In the lab, ZrB2 (P6/mmm) shows a volume of 10.18 Å³/atom (diffraction).
Task: estimate the BEEF-vdW result for AlB2-type ZrB2 (space group P6/mmm, no. 191).
Answer: V/N 10.3 Å³ per atom

Experiment gives MoI2 (Cmce) a volume of 34.64 Å³/atom (diffraction).
Task: estimate the vdW-DF3-opt2 result for MoI2 (space group Cmce).
Answer: V/N 34.5 Å³ per atom

In experiments on Ba2 Bi1 In1 S5 (Cmc21), the volume is 27.36 Å³/atom (293 K, diffraction).
Q: What does HSE06+D3 give for orthorhombic Ba2 Bi1 In1 S5 (space group Cmc2_1, no. 36)?
A: The V/N is 26.1 Å³ per atom.

Task: estimate the LAK result for tetragonal Gd1 Rh2 Si2 (space group I4/mmm, no. 139).
Answer: V/N 16.8 Å³ per atom